Calculated properties

At the DFT (PBEsol) level, Ni5CoPtFe in P4/mmm, tetragonal shows a total magnetic moment per atom of 1.01 μB/atom.
At the DFT (PBEsol) level, alpha-VSr2O4 (+0.8% biaxial strain in the (100) plane) shows a total magnetic moment per atom of 0.12 μB/atom.
At the DFT (PBEsol) level, NiCoNbSi2 in F222, orthorhombic shows a total magnetic moment per atom of 0.06 μB/atom.
According to DFT (LDA), MoTeS4 in P2/m, monoclinic has a total magnetic moment per atom of 0.00 μB/atom.
At the TASK level, FeNb5 in P4/mmm, tetragonal (-0.8% biaxial strain in the (001) plane) shows a total magnetic moment per atom of 0.07 μB/atom.
At the LDA (VWN) level, VS2 in R-3m, rhombohedral (-0.8% biaxial strain in the (0001) plane) shows a total magnetic moment per atom of 0.00 μB/atom.
At the DFT (LDA) level, Co4Fe3Ge in P4/mmm, tetragonal (at 8 GPa) shows a total magnetic moment per atom of 1.74 μB/atom.
At the hybrid DFT (HSE06) level, VErO4 in I41/a, tetragonal shows a total magnetic moment per atom of 0.50 μB/atom.
At the PBEsol+SOC level, VInCaF6 in P312, trigonal (-2.25% uniaxial strain along [0001]) shows a total magnetic moment per atom of 0.22 μB/atom.
According to r2SCAN+rVV10, CoPdAg2In in P3m1 has a total magnetic moment per atom of 0.42 μB/atom.
According to DFT (PBEsol), GaCo2Ru in Fm-3m, cubic (on the lattice of FeCo2Ga) has a total magnetic moment per atom of 0.95 μB/atom.
At the AM05 level, CrHf2N3 in Immm, orthorhombic (+1.5% biaxial strain in the (001) plane, other dimensions held) shows a total magnetic moment per atom of 0.40 μB/atom.
According to DFT (r2SCAN), AgMnSc2C in P4/mmm, tetragonal (+1.5% uniaxial strain along [001], other dimensions held) has a total magnetic moment per atom of 0.00 μB/atom.
According to BLYP, Ag3CrS4 in P-43m, cubic has a total magnetic moment per atom of 0.14 μB/atom.
According to HSE03, ZnAuNd2Si2 in P-6m2, hexagonal (at 2 GPa) (remark: doubtful: the run may have ended in a false, metastable or unconverged electronic or spin state) has a total magnetic moment per atom of 1.22 μB/atom.
According to DFT (r2SCAN), TiFePt2 in Fmmm has a total magnetic moment per atom of 0.67 μB/atom.
At the r2SCAN+SOC level, D03 Fe3Ga in Fm-3m shows a total magnetic moment per atom of 1.92 μB/atom.
According to HISS, NiCoZrSi2 in I-4m2, tetragonal (+2% uniaxial strain along [001], other dimensions held) has a total magnetic moment per atom of 0.34 μB/atom.
According to DFT (LDA), Ga2ZnV in P4/mmm, tetragonal has a total magnetic moment per atom of 0.07 μB/atom.
According to hybrid DFT (HSE06), ReFeB2 in Amm2 has a total magnetic moment per atom of 0.79 μB/atom.
At the LDA+U level, Fe2SrS4 in I4/m, tetragonal (on the lattice of BaFe2S4) shows a total magnetic moment per atom of 0.00 μB/atom.
At the hybrid DFT (HSE06) level, Au2Ti in I4/mmm, tetragonal (-1.2% biaxial strain in the (100) plane) shows a total magnetic moment per atom of 0.26 μB/atom.
At the DFT (r2SCAN) level, NdPt2 in Fd-3m shows a total magnetic moment per atom of 1.17 μB/atom. In experiments on it, the saturation moment per atom is 0.703 μB.
At the hybrid DFT (HSE06) level, GaPtFeMn in F-43m, cubic (on the lattice of MnFeNiGa) shows a total magnetic moment per atom of 1.66 μB/atom.
At the DFT (r2SCAN) level, SnCuNiRh in F-43m, cubic (on the lattice of RhNiCuGa) (remark: doubtful: the cells may be in different spin or electronic states, so their differences needn't come from the stated change) shows a total magnetic moment per atom of 0.06 μB/atom.
According to HSE12s, Mn2CoZn in P4mm (at 5 GPa) has a total magnetic moment per atom of 2.71 μB/atom.
At the DFT (r2SCAN) level, Cs2KMoBr6 in Fm-3m shows a total magnetic moment per atom of 0.30 μB/atom.
At the DFT (r2SCAN) level, RhFrF6 in R-3, rhombohedral shows a total magnetic moment per atom of 0.25 μB/atom.
According to DFT (PBEsol), Fe3Se4 in Fd-3m, cubic (at 5 GPa) (remark: doubtful) has a total magnetic moment per atom of 0.22 μB/atom. Experiment gives Fe3Se4 (C2/m) at ambient pressure a saturation moment per atom of 0.1286 μB (powder, experimental value quoted from Lambert-Andron 1969).
At the r2SCAN+rVV10 level, RuNO2F6 in Cmmm (at 1.5 GPa) shows a total magnetic moment per atom of 0.30 μB/atom.
According to DFT (PBEsol), PtFe2Mn in R-3m, rhombohedral (on the lattice of MnFe2Ni) has a total magnetic moment per atom of 0.14 μB/atom.
At the WC level, MnCaSiCO6 in R3, rhombohedral shows a total magnetic moment per atom of 0.50 μB/atom.